DFT results

When unstrained K2PdC2 (P-3m1) is measured, the smallest direct gap is 2.55 eV (powder, diffuse reflectance). the potassium palladium carbide K2PdC2 (P-3m1, No. 164) (uniaxial [0001] strain of -1.2%) was studied in hybrid DFT (HSE06), where its calculated min. direct gap equals 2.175 eV.
GeN4Sn2 (P2_1/m, No. 11) was studied in GLLB-SC, where its calculated min. direct gap equals 1.759 eV.
Within HSE06@PBE, GeMg2O6Si (R3, No. 146) is found to have a calculated min. direct gap of 6.294 eV.
Within HSE06@PBE, In4S2SeTe (Pm, No. 6) is found to have a calculated min. direct gap of 1.752 eV.
Within DFT (r2SCAN), Au4FN (P-43m, No. 215) (external pressure of 10 GPa) (remark: doubtful: the gap is so narrow that the bands may be crossed or inverted) is found to have a calculated min. direct gap of 0.094 eV.
CdS2SeZn2 (P3m1, No. 156) (+2.4% equibiaxial strain in (0001)) was studied in DFT-PBEsol, where its calculated min. direct gap equals 0.711 eV.
KCuH2O2 (C2) (at 10 GPa) was studied in hybrid DFT (HSE06), where its calculated min. direct gap equals 4.699 eV.
HfTiO4 (hafnium titanate) (Cm, No. 8) (+3% (010) biaxial strain, out-of-plane dimension fixed) was studied in DFT (LDA), where its calculated min. direct gap equals 2.980 eV.